{"compound": "Ga4Se3Te", "space_group": "P3m1, No. 156", "system": "-3% biaxial strain in the (0001) plane", "method": "PET-MAD-S 1.6+D3(BJ) (machine-learned potential)", "mean atomic volume [Å3/atom]": 24.7}
{"compound": "PtPd2NiSi4", "space_group": "Pm", "system": "+2.4% biaxial strain in the (100) plane", "method": "GGA-PBE", "mean atomic volume [Å3/atom]": 14.9}
{"compound": "silicon carbide", "space_group": "P3m1, No. 156", "system": "-0.75% biaxial strain in the (0001) plane", "method": "GFN1-xTB (tight binding)", "mean atomic volume [Å3/atom]": 11.2, "experiment": "unstrained SiC (R3m): volume = 10.33 Å³/atom (diffraction)"}
{"compound": "AuBi2Sn2", "space_group": "C222, No. 21", "method": "SevenNet-l3i5 (machine-learned potential)", "mean atomic volume [Å3/atom]": 28.3}
{"compound": "Cu7Zn", "space_group": "P2/m, No. 10", "method": "GGA-PBE", "mean atomic volume [Å3/atom]": 12.3}
{"compound": "In2SeS", "space_group": "Pmn21", "system": "-0.8% biaxial strain in the (001) plane", "method": "r²SCAN", "mean atomic volume [Å3/atom]": 26.0}
{"compound": "Hf2ZrTiO8", "space_group": "C222", "system": "+0.5% biaxial strain in the (001) plane", "method": "PET-MAD-S 1.6+D3(BJ) (machine-learned potential)", "mean atomic volume [Å3/atom]": 13.4}
{"compound": "PbZrO3", "space_group": "Amm2", "method": "GGA-PBEsol", "mean atomic volume [Å3/atom]": 14.5, "experiment": "volume = 14.36 Å³/atom (diffraction)"}
{"compound": "AgAl2Co", "space_group": "P4/mmm, No. 123", "system": "spins alternating (001) planes", "method": "DFT-LDA", "mean atomic volume [Å3/atom]": 13.2}
{"compound": "titanium nitride", "system": "-2% uniaxial strain along [001]", "method": "rSCAN", "mean atomic volume [Å3/atom]": 9.4, "experiment": "unstrained TiN (Fm-3m): volume = 9.49 Å³/atom (diffraction)"}
{"compound": "Al5Cu3Pt2", "space_group": "P4/mmm, No. 123", "method": "EAM (force field)", "remark": "doubtful: it relaxed to a cell whose proportions differ from the given one's by over 8%", "mean atomic volume [Å3/atom]": 15.0}
{"compound": "B11 CuTi", "system": "+0.75% biaxial strain in the (110) plane", "method": "PET-OMat-S (machine-learned potential)", "mean atomic volume [Å3/atom]": 14.5, "experiment": "unstrained CuTi (P4/nmm): volume = 14.22 Å³/atom (diffraction)"}